{"compound": "cadmoselite (CdSe)", "system": "-2.4% uniaxial strain along [1-100]", "method": "DFT (r2SCAN)", "average volume per atom [Å^3/atom]": 28.7, "measured": "unstrained CdSe (P63mc): volume = 28.05 Å³/atom (diffraction)"}
{"compound": "potassium nickel sulfide (KNi2S2)", "space_group": "I4/mmm", "method": "DFT (r2SCAN)", "average volume per atom [Å^3/atom]": 17.8, "measured": "volume = 18.44 Å³/atom (diffraction)"}
{"compound": "Pb3STeSe", "space_group": "C2/m", "system": "+2.4% biaxial strain in the (100) plane", "method": "DFT-PBEsol", "average volume per atom [Å^3/atom]": 29.6}
{"compound": "intermetallic Zr8Co3Cu", "space_group": "C222", "method": "MACE-MPA-0 (machine-learned potential)", "average volume per atom [Å^3/atom]": 18.7}
{"compound": "Li2O", "space_group": "Pnma", "system": "-0.75% uniaxial strain along [001]", "method": "PET-MAD-S 1.6+D3(BJ) (machine-learned potential)", "average volume per atom [Å^3/atom]": 7.2, "measured": "unstrained Li2O (Fm-3m): volume = 8.22 Å³/atom (diffraction)"}
{"compound": "Rb3ReO4", "space_group": "Imm2", "system": "+1.2% uniaxial strain along [001]", "method": "AM05", "average volume per atom [Å^3/atom]": 23.0}
{"compound": "CaFeIrGe2", "space_group": "F222", "system": "I-4m2 order", "method": "DFT-PBEsol", "remark": "doubtful: it relaxed to a cell whose proportions differ from the given one's by over 8%", "average volume per atom [Å^3/atom]": 16.9}
{"compound": "CsLuCl2Br2", "space_group": "R3m", "system": "at 1.5 GPa", "method": "DFT (r2SCAN)", "average volume per atom [Å^3/atom]": 31.9}